Computed values

MACE-MPA-0 (machine-learned potential) gives sodium lanthanum titanate (#123) a lowest q = 0 optical phonon frequency ν_opt (minus sign if imaginary) of -40.29 cm^-1. DFT-PBE gives ordered Ge0.75Si0.25 (#186) (under biaxial strain of -0.8% in the (0001) plane) a calculated band gap of 0.21 eV. PET-OMat-S (machine-learned potential) gives ordered Sc0.5Ga0.5N (#123) (fixed ScInN2 cell) a C44 of 131.7 GPa. rSCAN gives ordered Ge0.5Si0.5C (#156) an atomic volume of 11.1 Å3/atom. DFT-PBE predicts that ScTaCO (#187) has a mean density of states in a window of roughly ±0.2 eV centred on E_F of 0.143 states/eV per atom. DFT-PBEsol predicts that ordered Al0.5Sc0.25In0.25N (#10) (remark: doubtful) has an effective mass of electrons of 0.55 m0. DFT-PBE gives Sr2BiNbO6 (#87) a direction-averaged hole mass m_h (harmonic mean) of 0.411 m0. DFT-PBEsol gives Na2Li2OSe (R3m) an atomic volume of 16.5 Å3/atom. DFT-r2SCAN gives Ga2B3N3P2 (#8) an effective mass of electrons of 0.41 m0. Experiment gives HfOs (Pm-3m) a volume of 16.99 Å³/atom (diffraction). PET-OMat-S (machine-learned potential) gives HfOs (#221) an atomic volume of 17.3 Å3/atom. PBE+D3(BJ) gives Ge5SiP6 (#8) (uniaxially strained by +2.4% along [100]) a lattice constant a of 14.81 Å, a lattice parameter b of 3.638 Å, a lattice parameter c of 9.014 Å, a density of 3.994 g/cm³, a mean nearest-neighbor separation of 2.344 Å and a minimum distance from Ge to its nearest neighbors of 2.358 Å. DFT-PBE predicts that ZrCoCuAs (#141) has a largest local magnetic moment (spin contribution) of 1.220 Bohr magnetons. PW91 gives Ag3NiAl4 (#146) (fixed Pt3NiAl4 cell) a mean density of states in a window of roughly ±0.2 eV centred on E_F of 0.227 states/eV per atom. DFT-PBE predicts that K2NbBiO6 (#225) has a ΔE_f of -1.79 eV atom⁻¹. DFT-PBEsol predicts that sodium indium double tungstate (#3) (fixed CuInW2O8 cell) (remark: doubtful) has a direction-averaged hole mass m_h (harmonic mean) of 2.529 m0. BLYP predicts that TaMo5 (#10) has an atomic volume of 16.7 Å3/atom.